When ScAlBr₆ (scandium aluminum bromide) [R3̄, rhombohedral] is calculated with PET-OMat-S (machine-learned potential), the G_H is 20.09 GPa, the VRH-averaged elastic modulus E is 47.00 GPa, the elastic constant C11 is 43.18 GPa, the elastic constant C12 is 4.02 GPa, the elastic constant C13 is 16.58 GPa and the elastic constant C33 is 61.91 GPa.

When a neutral Se vacancy in Mo2S3Se [Pm] (36-atom cell) is calculated with GFN1-xTB (tight binding) (remark: doubtful: it relaxed to a cell whose proportions differ from the given one's by over 8%), the theoretical largest E_g near the Fermi energy is 0.636 eV and the theoretical energy gap between occupied and unoccupied states is 0.636 eV. As measured, Mo2S3Se (alloy, P63/mmc) has an optical gap of 1.79 eV (1 layer, photoluminescence).

When PdSeS (100) [Pca2₁, orthorhombic] (8.7 Å thick film) is calculated with DFT-PBEsol, the vacuum work function is 4.74 eV.

We ran DFT (LDA) on 3R-calcium disilicide (101̄1) [R3̄m, rhombohedral] (9.7 Å thick film) and found that its vacuum work function is 4.12 eV.

When a (100)-oriented surface of CaFeCoAs₂ (calcium iron cobalt arsenide) [I4̄m2, tetragonal] (7.8 Å thick film) is calculated with PW91 (remark: doubtful: it includes the strain energy of another functional's geometry), the surface energy σ is 1.26 J m⁻².

We ran PBE+D3(BJ) on Sb substituting for Se in MoSSe [P-6m2] (1 in 8) and found that its theoretical largest E_g near the Fermi energy is 0.422 eV and its theoretical energy gap between occupied and unoccupied states is 0.000 eV. Measurements on MoSSe (P3m1) find a band gap of 1.96 eV (film, 1 layer, 13 K, scanning tunnelling spectroscopy).

We ran DFT-PBEsol on a neutral missing N atom (next to 2 Hf, 2 Nb and 2 Ti) in HfTiNb₂N₄ (hafnium titanium niobium nitride) [Pmm2, orthorhombic] (relative to the pure elements, supercell of 32 atoms) and found that its formation energy is 3.18 eV.

When hcp ruthenium (101̄0) (7.0 Å thick film) is calculated with DFT (LDA), the electronic density of states near the Fermi level (within about 0.2 eV) is 1.391 states/eV per atom.

We ran SevenNet-l3i5+D3(BJ) (machine-learned potential) on Mg₄SiGe₃N₈ [P1, triclinic] and found that its B_0 is 159 GPa.

When a (110)-oriented surface of stishovite (silica) (5.9 Å thick film) is calculated with SevenNet-0+D3(BJ) (machine-learned potential), the surface energy σ is 1.39 J m⁻². As measured, SiO2 (phase not stated) has a mean surface energy of 0.307 J/m² (silica).

When a neutral missing S atom (next to 1 Ga and 3 Li) in lithium thiogallate [Pmn2₁, orthorhombic] (supercell size: 32 atoms) is calculated with HSE06@PBE, the theoretical largest E_g near the Fermi energy is 3.128 eV and the theoretical energy gap between occupied and unoccupied states is 3.128 eV. In the lab, undoped LiGaS2 (Pna21) shows a band gap of 4.15 eV.

We ran DFT-PBEsol on Mo₂Hf₂CN (100) [Cmmm, orthorhombic] (7.0 Å thick film) and found that its electronic density of states near the Fermi level (within about 0.2 eV) is 0.931 states/eV per atom.

When Ru incorporated on the Al sublattice (site 5 of 6) in Al₆P₂AsSb₃ [Pmm2, orthorhombic] (1-in-24 replacement) is calculated with DFT-PBE, the maximum atom-resolved spin moment is 0.645 μB.

When Ge₅Si₂C (112̄0) [P3m1, trigonal] (5.6 Å thick film) is calculated with DFT-r2SCAN (remark: doubtful: it includes the strain energy of another functional's geometry), the surface energy σ is 0.68 J m⁻².

We ran r²SCAN+rVV10 on hcp Sc [P63/mmc] and found that its electronic density of states near the Fermi level (within about 0.4 eV) is 1.667 states/eV per atom.

We ran DFT-PBE on Ge substituting for Si (next to 3 Co, 6 Si and 1 Ti) in TiCoNiSi6 [P3m1] (1 in 24) and found that its substitutional energy is 0.62 eV.

We ran PW91 on the In-Ga-Bi compound InGaBi₂ [P4₂/nmc, tetragonal] (remark: doubtful) and found that its electronic density of states near the Fermi level (within about 0.2 eV) is 0.256 states/eV per atom.

We ran MACE-MPA-0+D3(BJ) (machine-learned potential) on YNbO4 [P21] and found that its G_H is 67.95 GPa, its VRH-averaged elastic modulus E is 174.1 GPa, its isotropic Poisson ratio (VRH) is 0.281, its polycrystalline P-wave velocity is 6.335 km s⁻¹, its polycrystalline transverse sound velocity is 3.495 km s⁻¹ and its Debye temperature from elastic constants is 503.3 K.

We ran DFT-PBE on a neutral missing Cu atom in CuZrSiAs [P4/nmm, tetragonal] (relative to the pure elements, supercell of 32 atoms) and found that its formation energy is 0.01 eV.

When a (110)-oriented surface of Co-Fe compound CoFe₃ [P4/mmm, tetragonal] (5.9 Å thick film) is calculated with DFT-PBEsol, the vacuum work function is 4.90 eV.

We ran DFT (LDA) on Te substituting for As (site 5 of 6) in Ga2AlAs3 [Pm] (1 in 12) and found that its theoretical largest E_g near the Fermi energy is 0.264 eV and its theoretical energy gap between occupied and unoccupied states is 0.000 eV.

We ran AM05 on the Fe-Co-Mn-Ni compound Fe₂Co₃MnNi₂ [Pmmm, orthorhombic] and found that its magnetic moment per atom is 1.73 μ_B/atom.

When a (100)-oriented surface of MnCoAs (manganese cobalt arsenide) [Pmm2, orthorhombic] (8.8 Å thick film) is calculated with DFT (LDA), the vacuum work function is 4.20 eV.

We ran r²SCAN+D3(BJ) on Cd₂ZnCl₆ (cadmium zinc chloride) [P3̄m1, trigonal] and found that its unit-cell edge length a is 3.725 Å and its lattice parameter c is 17.51 Å.